[BLYP] ordered Zr0.25Ti0.75Si0.5Ge0.5 (No. 25): mean atomic volume = 17.5 A^3/atom
[r²SCAN] B3 aluminum antimonide (remark: without LO-TO splitting): highest optical phonon frequency at Γ = 316 cm⁻¹; vs experiment: highest zone-centre phonon = 319 cm⁻¹ (infrared reststrahlen reflectivity)
[r²SCAN] GeSi3O8 (C2), +2% biaxial strain in the (001) plane: reciprocal of the direction-averaged inverse hole effective mass = 2.334 m_0
[GGA-PBE] Hf6TaB7 (No. 12): density of states within about 0.4 eV of the Fermi energy = 0.490 states/eV per atom
[r²SCAN] W3Ru3P2 (Pm): density of states within about 0.2 eV of the Fermi energy = 0.647 states/eV per atom
[GGA-PBEsol] Zr2P2S (P63/mmc): volumetric mass density = 4.525 g/cm³, ⟨dNN⟩ = 2.622 Å, unit-cell parameter a = 4.338 Å, c lattice constant = 12.45 Å, mean P-site bond distance (CN = 4) = 2.531 Å
[GGA-PBE] Sr2RuTiO6 (No. 87): total magnetic moment per atom = 0.20 Bohr magnetons per atom
[HSE] ordered Si0.5Sn0.5 (No. 156), -1% equibiaxial strain in (0001): calculated band gap Eg = 0.81 eV
[PET-OMat-S (machine-learned potential)] gallium arsenide (GaAs) (No. 205), with the lattice vectors of InAs: incompressibility = 17 GPa; vs experiment: unstrained GaAs (zincblende, F-43m): bulk modulus = 75.5 GPa (300 K)
[LAK] CaSnMoO6 (P312): reciprocal of the direction-averaged inverse hole effective mass = 3.847 m_0
[r²SCAN] Pb2SSe (P3m1): mean atomic volume = 34.2 A^3/atom
[GGA-PBE] anti-CdCl2-type cesium oxide, P = 6 GPa: reciprocal of the direction-averaged inverse hole effective mass = 1.171 m_0